Task: estimate the r2SCAN with HSE06 band edges result for an oxygen-site vacancy in ferroelectric barium aluminate (Wyckoff 6c, x = 0.18, y = 0.68, z = 0.74, in the chemical potential limit that most favors the defect) (remark: further charges may be stable).
Answer: E_f(q = +1, E_F = E_VBM) -2.55 eV and E_f(q = 0, E_F = E_VBM) 0.83 eV

Task: estimate the r2SCAN+U result for quadruple perovskite PrCu3Fe4O12 (at a temperature of 600 K).
Answer: % of heat-carrying phonon scattering from 4ph processes 6

Q: What does r2SCAN with HSE06 band edges give for a tellurium-on-tungsten antisite defect in Ag6 O20 Te4 W3 (C2/c, No. 15) (Wyckoff position 8f (0.16, 0.31, 0.34), chemical potentials set by the host's decomposition products)?
A: The E_f(q = 0, E_F = E_VBM) is 0.47 eV, the E_f(q = -1, E_F = E_VBM) is 3.09 eV and the E_f(q = -2, E_F = E_VBM) is 4.82 eV.

Task: estimate the r2SCAN with spin–orbit coupling result for intermetallic Mo5Cr4 (I4/mmm, No. 139).
Answer: m_L(Cr) with spins along the c direction -0.012 μB and m_L(Cr) with spins along the a direction -0.012 μB

Q: What does r2SCAN with HSE06 band edges give for chlorine incorporated on the oxygen sublattice in ScTaO4 (scandium tantalate) (Pnc2, No. 30) (4c position, (x, y, z) = (0.19, 0.21, 0.29)) (remark: further charges may be stable)?
A: The lower bound on the electron–phonon coupling strength (Huang–Rhys S) for hole capture at defect charge 0 is 10.1.

Task: estimate the r²SCAN result for c-zirconium(IV) nitride (I-43d, No. 220) (at a temperature of 600 K).
Answer: percentage contribution of tunneling to thermal conductivity 20

Q: What does r2SCAN+rVV10 give for the barium gold bismuth iodide Ba4AuBiI2 (P2/m, No. 10)?
A: The magnetization M is 0.00 μB/atom.

Q: What does GW (G₀W₀@HSE06) give for Ag1 S1 Sb1 (Pnma, No. 62)?
A: The calculated band gap is 1.10 eV.

Q: What does r2SCAN with HSE06's shift give for non-crystalline Se-Te-Ge (38 at.% Te and 6 at.% Ge, balance Se)?
A: The calculated Tauc bandgap E_g is 1.144 eV and the index of refraction at 1550 nm is 3.201.

Task: estimate the r2SCAN with HSE06 band edges result for a sodium-on-tantalum antisite defect in sodium tantalum oxide NaTa3O8 (Ibam, No. 72) (Wyckoff position 8j (0.24, 0.26, 0)).
Answer: number of unpaired electrons in the +4 charge state 2

Q: What does HSE06 give for K1 Na1 O4 (P2/c, No. 13)?
A: The maximum absolute site-projected moment within O spheres is 0.32 μB.

Q: What does r2SCAN with HSE06 band edges give for niobium incorporated on the titanium sublattice in lead zirconium titanium oxide Pb3ZrTi2O9 (Cm, No. 8) (2a site (0.31, 0, 0.82), most favorable growth conditions for the defect) (remark: further charges may be stable)?
A: The defect formation energy at mid-gap is -0.34 eV.

Task: estimate the r2SCAN with spin–orbit coupling result for intermetallic Nb2MnPd (P4/mmm, No. 123).
Answer: magnetic anisotropy energy density -0.51 MJ/m³ and magnetic anisotropy energy (MAE) -0.21 meV per magnetic atom

Task: estimate the HSE06 with spin–orbit coupling result for As1 Be2 P3 Sn2 (C2, No. 5).
Answer: Seebeck coefficient along the most conductive principal axis at 900 K without doping 17 uV/K, intrinsic S at T = 900 K along the principal axis with the second-largest σ -158 uV/K and zero-doping Seebeck coefficient at 900 K in the third most conductive principal direction 461 uV/K

Task: estimate the r2SCAN+rVV10 with HSE06 band edges result for C2/c LuNbO4(010) on R-3m GeSb2Te4(0001) (remark: this method missed its lab check).
Answer: CBM of LuNbO4 relative to GeSb2Te4 1.19 eV

Task: estimate the r2SCAN with spin–orbit coupling result for the strontium calcium silicide SrCa3Si2 (Pmc21, No. 26) (remark: The undoped crystal's own electrons and holes change the coefficient by 10 μV/K or more up to 10¹⁸ per cm³ at 600 K and up to 10¹⁹ at 900 K, and the second set's often at heavier doping and lower temperature too. Those values, of which some even have their sign reversed, hang on the gap, and on giving electrons and holes the same relaxation time. r2SCAN usually makes a gap too narrow. HSE06 gives these bands a gap of 0.81 eV).
Answer: σ/τ (undoped, 300 K) 7.9e-06 ×10¹⁸ per Ω m s

Task: estimate the r2SCAN with spin–orbit coupling result for intermetallic WFeRuIr (Pmmm, No. 47).
Answer: magnetic anisotropy energy density 0.27 MJ/m³ and magnetic anisotropy energy (MAE) 0.092 meV per magnetic atom

Q: What does r2SCAN+rVV10 give for the cesium cobalt oxide Cs3CoO2 (Pnma, No. 62)?
A: The mean Bader effective charge Q_B of Cs is 0.75 e, the mean Bader effective charge Q_B of Co is 0.37 e and the mean Bader effective charge Q_B of O is -1.31 e.

Task: estimate the r2SCAN shifted to the HSE06 gap result for the aluminum titanium sulfide AlTi3S6 (P-1, No. 2).
Answer: index of refraction at 589 nm 1.79

Task: estimate the r²SCAN result for the 193Ir Mössbauer spectrum of intermetallic Rh5Ir (Amm2, No. 38).
Answer: nuclear quadrupole splitting of Ir -0.56 mm/s, principal EFG component V_zz at the Ir site -3.39 ×10²¹ V/m² and EFG asymmetry (Ir) 0.68

Q: What does r²SCAN give for the dysprosium iridium silicide DyIrSi (Pnma, No. 62)?
A: The principal EFG component V_zz at the Ir site is -14.1 ×10²¹ V/m², the EFG asymmetry (Ir) is 0.96, the magnitude of C_Q(Ir) is 279 MHz and the highest Ir NQR frequency is 159 MHz.

Q: What does r2SCAN+rVV10 with HSE06 band edges give for PtS(100) with a CrGeTe3(0001) overlayer (remark: this method missed its lab check)?
A: The VBM of CrGeTe3 relative to PtS is 0.07 eV and the CBM of CrGeTe3 relative to PtS is -0.91 eV.

Task: estimate the r²SCAN result for intermetallic Y2MgAu4In (P4/mmm, No. 123).
Answer: principal EFG component V_zz at the Au site 1.11 ×10²¹ V/m², EFG asymmetry (Au) 0.33, magnitude of C_Q(Au) 14.7 MHz and highest Au NQR frequency 7.48 MHz

Task: estimate the HSEsol result for α-lithium iridate (C2/m, No. 12).
Answer: spin moment at the Ir site 0.57 μB
Experiment gives it an ordered moment of 0.4 μB (for Ir, 5.9 K, neutron powder diffraction).

Q: What does r²SCAN give for Cu3Au3Ga2 (R32)?
A: The principal EFG component V_zz at the Au site is -19.4 ×10²¹ V/m² and the EFG asymmetry (Au) is 0.25.

Task: estimate the r2SCAN with HSE06 band edges result for Zr on La's site in La2Pd2O5 (P42/m) (in the growth that favours it most) (remark: further charges may be stable).
Answer: E_f(q = +1, E_F = E_VBM) 0.15 eV

Q: What does r²SCAN give for the 193Ir Mössbauer spectrum of IrPtGe2 (Pmc21)?
A: The nuclear quadrupole splitting of Ir is 2.14 mm/s, the principal EFG component V_zz at the Ir site is 13.2 ×10²¹ V/m² and the EFG asymmetry (Ir) is 0.55.

Q: What does r²SCAN give for the 197Au Mössbauer spectrum of intermetallic Mg8AuZn2 (Immm, No. 71)?
A: The nuclear quadrupole splitting of Au is -0.93 mm/s, the principal EFG component V_zz at the Au site is -8.63 ×10²¹ V/m² and the EFG asymmetry (Au) is 0.25.

Task: estimate the r2SCAN+U result for InCrVF6 (P312).
Answer: root-mean-square displacement of In along one axis at 0 K 0.055 Å, root-mean-square displacement of Cr along one axis at 0 K 0.045 Å, root-mean-square displacement of V along one axis at 0 K 0.047 Å and root-mean-square displacement of F along one axis at 0 K 0.068 Å

Q: What does r2SCAN+rVV10 give for HgC2NH8Br3 (P21/m, No. 11)?
A: The principal EFG component V_zz at the Hg site is 35.7 ×10²¹ V/m² and the EFG asymmetry (Hg) is 0.88.

Q: What does r2SCAN with HSE06 band edges give for the lead self-interstitial in lead titanium oxide PbTi2O6 (C2/m, No. 12) (remark: further charges may be stable)?
A: The (0/+) level relative to the valence band maximum is 2.21 eV.

Q: What does r2SCAN with HSE06 band edges give for nitrogen incorporated on the oxygen sublattice in yttrium bismuth oxide Y3BiO3 (C2/m, No. 12) (Wyckoff 4i, x = 0.34, y = 0, z = 0.99, growth conditions giving the defect its lowest formation energy) (remark: further charges may be stable; Its formation energy is below zero at every Fermi level, so either the crystal takes up this defect in bulk, or a competing phase that would limit it isn't listed)?
A: The E_f(q = -1, E_F = E_VBM) is -0.15 eV.